HoAu3 (Pmmn): theory against experiment

Volume: experiment: 19.13 Å³/atom (diffraction) | calculated: MS2 18.82 Å³/atom; DFT-r2SCAN 19.49 Å³/atom; r²SCAN+D3 19.11 Å³/atom; DFT-HSE06 19.6 Å³/atom; PBE0 19.59 Å³/atom; r²SCANh 19.44 Å³/atom; BEEF-vdW 20.6 Å³/atom; optB86b-vdW 19.38 Å³/atom; B3LYP 20.84 Å³/atom; SCAN 18.99 Å³/atom; DFT (LDA) 18.3 Å³/atom; DFT-PBE 19.96 Å³/atom; revPBE 20.45 Å³/atom; DFT-PBEsol 18.87 Å³/atom